* Ba4Li3AgP4 in Imm2: DFT-PBEsol cell volume per atom 25 Å^3/atom
* cubic trinickel silicide in #221: DFT (LDA) cell volume per atom 10 Å^3/atom
* tetragonal SnSiO4 in #82, +1.5% biaxial strain in the (001) plane: DFT-HSE06 cell volume per atom 19 Å^3/atom
* rhombohedral Ga3AlN4 in #160, -0.8% uniaxial strain along [11-20]: DFT-r2SCAN cell volume per atom 11 Å^3/atom
* cubic WZn7 in #225: DFT-r2SCAN cell volume per atom 14 Å^3/atom
* rhombohedral In4AlAs5 in #160: DFT-HSE06 cell volume per atom 27 Å^3/atom
* orthorhombic Ga3Al2P3Sb2 in #44: r²SCAN+D3(BJ) cell volume per atom 23 Å^3/atom
* monoclinic magnesium metagermanate in #11: rVV10 cell volume per atom 12 Å^3/atom; vs experiment: MgGeO3 (C2/c): volume = 10.88 Å³/atom (293 K, diffraction)
* tetragonal ZrZnAg2 in #119: DFT-PBEsol cell volume per atom 17 Å^3/atom
* CrB-type YCo: r²SCAN+rVV10 cell volume per atom 20 Å^3/atom
* monoclinic La3Y2LuSb3P3 in #8: DFT-PBEsol cell volume per atom 27 Å^3/atom
* trigonal Pb2GeSn in #156, -0.8% biaxial strain in the (0001) plane: DFT-HSE06 cell volume per atom 35 Å^3/atom
* orthorhombic FeIrSi8 in #65: DFT-PBEsol cell volume per atom 15 Å^3/atom
* Mn4Pt3Ni in P4/mmm: DFT-r2SCAN cell volume per atom 14 Å^3/atom
* orthorhombic antimony pentoxide in #43: DFT-PBEsol cell volume per atom 14 Å^3/atom; vs experiment: Sb2O5 (C2/c): volume = 11.37 Å³/atom (diffraction)
* BaSrCu in I4mm: DFT-HSE06 cell volume per atom 39 Å^3/atom
* cubic MgRh2Si in #225: DFT-HSE06 cell volume per atom 13 Å^3/atom
* rhombohedral K3RbBeP2 in #160: r²SCAN+D3(BJ)-ATM cell volume per atom 32 Å^3/atom
* rhombohedral Sc4Au3In in #166, at 3 GPa: DFT-r2SCAN cell volume per atom 20 Å^3/atom
* rhombohedral InGaN2 in #160, +2% biaxial strain in the (0001) plane: DFT-r2SCAN cell volume per atom 14 Å^3/atom
* Ti3RuAl2 in P4/mmm: DFT-HSE06 cell volume per atom 16 Å^3/atom
* cubic Fe2NiPb in #216: PET-OMat-S (machine-learned potential) cell volume per atom 14 Å^3/atom
* tetragonal TiAg3 in #139: DFT-PBEsol cell volume per atom 16 Å^3/atom
* hexagonal LaPdSi in #187, -2.4% uniaxial strain along [1-100]: LAK cell volume per atom 23 Å^3/atom